With PET-OMAD-S (machine-learned potential), we obtain for rutile-type silicon(IV) oxide (pressurized to 16 GPa) a volume of 7.5 Å³ per atom. When SiO2 (P42/mnm) at ambient pressure is measured, the volume is 7.75 Å³/atom (diffraction).

Calculations on NaPb [P4/mmm] with DFT-PBEsol yield a density of states within about 0.2 eV of the Fermi level of 0.442 states/eV per atom, a mean Fermi velocity of 10.66 10⁵ m/s, a shear modulus (Hill average) of 15.06 GPa, a Young's modulus (Hill average) of 38.17 GPa, an elastic constant C11 of 57.40 GPa and an elastic constant C12 of 8.24 GPa.

Calculations on rock salt scandium monosulphide [Fm-3m] (ε_[001] = +2.4%, uniaxial) with DFT-r2SCAN (remark: doubtful) yield a resistivity at 300 K of 54.7 μΩ cm. As measured, unstrained ScS (Fm-3m) has a resistivity of 20 μΩ cm (300 K).

Calculations on zinc-blende AlP [F-43m] (+2% uniaxial strain along [001]) with GLLB-SC yield a mean electron mass of 0.34 electron masses.

With DFT (LDA), we obtain for HfZrCN [P3m1] an energy of formation of -1.46 eV per atom.

Calculations on CuAl3 [R-3m] with PET-OMAD-S (machine-learned potential) yield a volume of 14.7 Å³ per atom.

With DFT-PBEsol, we obtain for VMoSi [F-43m] (in the unit cell of VCoSi) a calculated band gap of 0.00 eV.

With DFT-r2SCAN, we obtain for HfSiSe4 [I4_1/amd] an energy of formation of -0.85 eV per atom.

With DFT-PBEsol, we obtain for silver monochloride [P6_3mc] a shear modulus (Hill average) of 2.31 GPa, a Young's modulus (Hill average) of 6.79 GPa, an elastic constant C11 of 45.13 GPa, an elastic constant C12 of 40.67 GPa and an elastic constant C13 of 36.13 GPa. Experiment gives AgCl (Fm-3m) a Young's modulus of 20 GPa. Experiment gives AgCl (rock salt, Fm-3m) a shear modulus of 7.94 GPa (295 K, Hill average of single-crystal elastic constants, ultrasonic pulse).

Calculations on Ti3SiRu4 [Im-3m] with DFT-PBEsol yield a longitudinal speed of sound in a polycrystal of 6.898 km/s, a transverse speed of sound in a polycrystal of 3.811 km/s and an elastic Debye temperature of 530.1 K.

Calculations on B2NP [P-4m2] ((001)-plane biaxial strain: -1%) with DFT-PBEsol yield a longitudinal speed of sound in a polycrystal of 12.82 km/s, a transverse speed of sound in a polycrystal of 8.145 km/s and an elastic Debye temperature of 1312 K.

Calculations on WNb2CN2 [P-6m2] with DFT-PBEsol yield a lowest optical phonon at the zone centre (negative if imaginary) of 136.2 cm⁻¹, a resistivity from phonons at 300 K (in the basal plane) of 25.77 μΩ cm, a resistivity from phonons at 300 K (along c) of 174.0 μΩ cm, an electron-phonon coupling constant λ of 0.239 and an electrons' mean free path at 300 K of 7.974 nm.

With DFT-PBEsol, we obtain for aluminium nitride (ε_[11-20] = -1.5%, uniaxial) a bulk modulus of 208 GPa. As measured, AlN (wurtzite, P63mc) has a bulk modulus of 208 GPa (powder, high-pressure XRD).

With DFT-PBEsol, we obtain for ordered Na0.75Li0.25I [Pm-3m] a volume of 31.3 Å³ per atom.

Calculations on YSeH [P-6m2] (+2.4% strain along the [11-20] axis, no transverse cell relaxation) with DFT-r2SCAN yield an energy relative to the unstrained cell of 4.946 meV/atom and a uniaxial stress, positive in tension of 3.951 GPa.

With DFT-r2SCAN, we obtain for gamma-titanium monoaluminide (pressurized to 8 GPa) a density of states within about 0.2 eV of the Fermi level of 0.768 states/eV per atom and a mean Fermi velocity of 4.233 10⁵ m/s.

Calculations on ordered Sn0.25Si0.75 [R3m] with DFT-PBEsol yield a shear modulus (Hill average) of 44.64 GPa, a Young's modulus (Hill average) of 111.5 GPa, an elastic constant C11 of 135.9 GPa, an elastic constant C12 of 44.74 GPa, an elastic constant C13 of 36.97 GPa and an elastic constant C33 of 155.6 GPa.

Calculations on NiWMoAl [F-43m] (on the lattice of TiWMoAl) with DFT-r2SCAN (remark: doubtful: the cells may be in different spin or electronic states, so their differences needn't come from the stated change) yield a density of states within about 0.2 eV of the Fermi level of 0.365 states/eV per atom, a mean Fermi velocity of 4.264 10⁵ m/s, a Drude plasma energy (mean over directions) of 3.659 eV and a resistivity times mean free path, ρλ (mean over directions) of 19.94 10⁻¹⁶ Ω m².

Calculations on Al3N2As [P3m1] (in the unit cell of Al3N2P) with WC yield a density of states within about 0.2 eV of the Fermi level of 0.177 states/eV per atom.

Calculations on Ti2CuAl [P3m1] with EAM (force field) yield a shear modulus (Hill average) of 29.75 GPa, a Young's modulus (Hill average) of 80.22 GPa, an elastic constant C11 of 137.7 GPa, an elastic constant C12 of 82.76 GPa, an elastic constant C13 of 53.72 GPa and an elastic constant C33 of 139.6 GPa.

With GW (G0W0 from PBE), we obtain for half-Heusler TiPdGe a calculated smallest direct gap of 1.866 eV.

Calculations on copper with PET-OMat-S (machine-learned potential) yield a volume of 11.8 Å³ per atom. Experiment gives it a volume of 11.83 Å³/atom (diffraction).

Calculations on MgCN2 [R-3m] (+1.2% biaxial strain in the (0001) plane) with BLYP yield a mean electron mass of 0.92 electron masses.

With DFT-PBEsol, we obtain for body-centered cubic elemental rubidium (pressurized to 4 GPa) (remark: doubtful) a mean linear thermal expansion coefficient at 300 K of 12.84 10⁻⁶/K and a mean Grüneisen parameter at 300 K of 0.647. When Rb (Im-3m) at ambient pressure is measured, the Grüneisen parameter is 1.48 (298 K, from expansion, compressibility and heat capacity). When Rb (bcc, Im-3m) at ambient pressure is measured, the linear thermal expansion coefficient is 90 10⁻⁶/K (298 K).